DFT results

Formula	Space group	Case	Functional	Remark	ω_max(Γ) [cm^-1]	observed
V₂Al₃	No. 12	uniaxial [001] strain of +1%	r2SCAN	without LO-TO splitting	374	-
Cs2Rb2BeAsP	R3m	+2.25% biaxial strain in the (0001) plane	r2SCAN	without LO-TO splitting	823	-
Sn₂PbSi₅	No. 111	-	GFN1-xTB (tight binding)	without LO-TO splitting	414	-
YGa	No. 63	-	HSE06	without LO-TO splitting	209	-
LiYRhBi	No. 216	-	PET-MAD-S 1.6 (machine-learned potential)	without LO-TO splitting	300	-
AlS	No. 194	-	PET-OMAD-S+D3(BJ) (machine-learned potential)	without LO-TO splitting	509	-
La₂BiO₂	No. 139	strained +3.38% in shear between [001] and [100]	PET-OMAD-S (machine-learned potential)	without LO-TO splitting	445	-
YZrZn₄	No. 216	using the YZrAl₄ cell parameters	r2SCAN	without LO-TO splitting	204	-
GaSb₄As₅	No. 8	-	PET-MAD-S 1.6 (machine-learned potential)	without LO-TO splitting	272	-
InMnGaF6	P312	-3% biaxial strain in the (0001) plane	PBEsol	without LO-TO splitting	492	-
V₅Pt	No. 65	using the V₅Ni cell parameters	HSE06	without LO-TO splitting	345	-
Ta₂P	No. 189	-	PET-OMat-S (machine-learned potential)	without LO-TO splitting	445	-
AgPCO	No. 11	-	rVV10	without LO-TO splitting	1886	-
Cu₆As₂O₆SeS	No. 146	-	PBEsol	without LO-TO splitting	1036	-
BiAlS₃	No. 11	-	MACE-MPA-0 (machine-learned potential)	without LO-TO splitting	398	-
GeSe	Pmn21	-	r²SCAN+rVV10	without LO-TO splitting	165	GeSe (gamma, hexagonal layered, P63mc): highest zone-centre phonon 269 cm⁻¹ (Raman spectroscopy)
Ca₂AuN	No. 166	-	PET-MAD-S 1.6 (machine-learned potential)	without LO-TO splitting	406	-
ZrRuTe	No. 216	uniaxial [111] strain of +0.8%	PET-OMat-S (machine-learned potential)	without LO-TO splitting	203	-
BaSr₂ZrAl₂O₉	No. 164	-0.5% equibiaxial strain in (0001)	PET-OMat-S (machine-learned potential)	without LO-TO splitting	753	-
CaOCl	No. 12	-	HSE06+D3	without LO-TO splitting	956	-
Cu₂CdTiS₂Te₂	No. 42	pressure: 2 GPa	r2SCAN	without LO-TO splitting	405	-
LiCdSBr	No. 156	-	LDA	without LO-TO splitting	403	-
LaYS₂	No. 160	-	PBEsol	without LO-TO splitting	305	-
Ir₂CoAl₄	No. 166	-	PBEsol	without LO-TO splitting	368	-
Ga₅NP₄	No. 82	-	GFN1-xTB (tight binding)	without LO-TO splitting	365	-
YFe₂Ga₂C	No. 123	+3% equibiaxial strain in (001)	PET-OMat-S (machine-learned potential)	without LO-TO splitting	418	-
CaMn2Sb2	P21/m	on the lattice of CaMn2Bi2	PET-OMat-S (machine-learned potential)	without LO-TO splitting	200	-
Nb2Ru	P4/mmm	-	r2SCAN	without LO-TO splitting	246	-
Cu₂Al₃	No. 139	-	HSE06	without LO-TO splitting	267	-
ScGaO₃	No. 167	-	r2SCAN	without LO-TO splitting	714	-
Be4Te3Se	Amm2	-	r2SCAN	without LO-TO splitting	521	-
Cu₂CdPbS₂Se₂	No. 5	-	PET-OMAD-S (machine-learned potential)	without LO-TO splitting	282	-